Computed values

[GGA-PBEsol] strontium ruthenium lead oxide SrRuPb₂O₆ [P2₁/c, #14], (001) face, 16.6 Å film: mean nearest-neighbor separation = 2.044 Å, film thickness (nucleus to nucleus) = 16.01 Å, shortest interatomic distance d_min = 1.792 Å
[MACE-MPA-0+D3(BJ) (machine-learned potential)] ordered SnS₁.₂Se₀.₈ [P3m1, #156], V_S× (site 5 of 6), 45-atom cell, from the pure elements: formation enthalpy = 1.65 eV
[GGA-PBEsol] V2MnSn5Si [C2]: atomic volume = 18.1 Å3/atom
[r²SCAN] Sc3RuCo2Ga3 [P31m], neutral Ru-on-Ga antisite, 27-atom cell, from the pure elements: formation enthalpy = 1.35 eV
[r²SCAN] Ti₄PtZn intermetallic [P4/mmm, #123], (110) face, 8.8 Å film: mean nearest-neighbor separation = 2.660 Å, film thickness (nucleus to nucleus) = 7.204 Å, shortest interatomic distance d_min = 2.646 Å
[r²SCAN] tantalum vanadium germanide Ta₅V₅Ge₆ [Amm2, #38], Sn_Ge (site 2 of 4), 1 in 12: density of states N(E) averaged over approximately EF ± 0.4 eV = 0.610 states/eV per atom
[r²SCAN] Zr₃Fe intermetallic [Cmcm, #63]: atomic volume = 19.9 Å3/atom [experiment: volume = 20.09 Å³/atom (diffraction)]
[HSE] cesium thallium manganese chloride Cs₂TlMnCl₆ [Fm-3m, #225], (110) face, 14.9 Å film: density of states N(E) averaged over approximately EF ± 0.2 eV = 0.096 states/eV per atom, spin polarisation of the electronic states near the Fermi level = 100 %, maximum spin magnetic moment on a single atom = 4.370 Bohr magnetons
[HSE] CsBC₂F₈ [P2₁/m, #11], (010) face, 11.3 Å film: theoretical bandgap energy = 7.58 eV
[HSE] filled β-Mn-type Pt₂Mo₃N, W_Mo, 1 in 12: theoretical energy separation between the highest filled and lowest empty states = 0.000 eV
[r²SCAN] indium aluminum nitride In₂AlN₃ [Cm, #8], V_N× (site 2 of 6), 36-atom cell, from the pure elements: formation enthalpy = 3.26 eV
[HSE] ordered SrSe₀.₈Te₀.₂ [I4/m, #87], (001) face, 6.3 Å film: mean nearest-neighbor separation = 3.096 Å, film thickness (nucleus to nucleus) = 3.843 Å, shortest interatomic distance d_min = 3.063 Å
[GGA-PBEsol] RuNiLaBaO₆ [I-4, #82], (100) face, 11.1 Å film: vacuum work function = 4.70 eV
[HSE] barium nickel oxide Ba₆Ni₅O₁₅ [R32, #155], Co_Ni (site 2 of 3), 1 in 5 (remark: doubtful): theoretical largest energy gap near the Fermi level = 1.726 eV
[rev-vdW-DF2] scheelite-type ZrGeO₄, Fe_Ge, 1 in 8: theoretical energy separation between the highest filled and lowest empty states = 0.913 eV
[r²SCAN] CdSn6ZnO8 [Pm], neutral Sn vacancy (site 6 of 6), 32-atom cell, from the pure elements (remark: doubtful: it includes the strain energy of another functional's geometry): formation enthalpy = 1.71 eV
[HSE] radium tin fluoride RaSnF₆ [R-3, #148], Liᵢ×, 24-atom cell, from the pure elements: formation enthalpy = -0.54 eV
[DSH] ThRb₂Cl₂I₄ [C2/m, #12], V_I×, 36-atom cell: theoretical largest energy gap near the Fermi level = 3.318 eV, theoretical energy separation between the highest filled and lowest empty states = 2.079 eV, net spin magnetisation per cell = 1 Bohr magnetons, maximum spin magnetic moment on a single atom = 0.283 Bohr magnetons
[GGA-PBEsol] MnAg₃P₂O₈ [P-1, #2], V_O× (site 1 of 4), 42-atom cell, from the pure elements: formation enthalpy = 3.98 eV
[BEEF-vdW] ordered Cd₀.₅Zn₀.₅O [Cmc2₁, #36], (010) face, 12.6 Å film: conduction band minimum below the vacuum level = 5.44 eV
[r2SCAN+D3(BJ)] GeS₂ [P4₂/nmc, #137], Li_Ge, 1 in 8: lattice constant a = 3.432 Å, lattice parameter c = 11.11 Å, mean dopant–neighbour distance over the 4 closest atoms = 2.285 Å, volumetric strain based on volume per atom = -1.202 %
[rev-vdW-DF2] ordered HfMo₀.₅W₀.₅S₂Te₂ [Cm, #8]: mean nearest-neighbour (NN) distance of molybdenum for a coordination number of 6 = 2.611 Å, mean nearest-neighbour (NN) distance of tungsten for a coordination number of 6 = 2.605 Å
[AK13] AgNCO [P2₁/m, #11], Re_Ag, 1 in 8: net spin magnetisation per cell = 4 Bohr magnetons, maximum spin magnetic moment on a single atom = 3.441 Bohr magnetons
[GGA-PBEsol] copper tin oxide Cu₆SnO₈ [Fm-3m, #225], V_O×, 30-atom cell, from the pure elements: formation enthalpy = 2.26 eV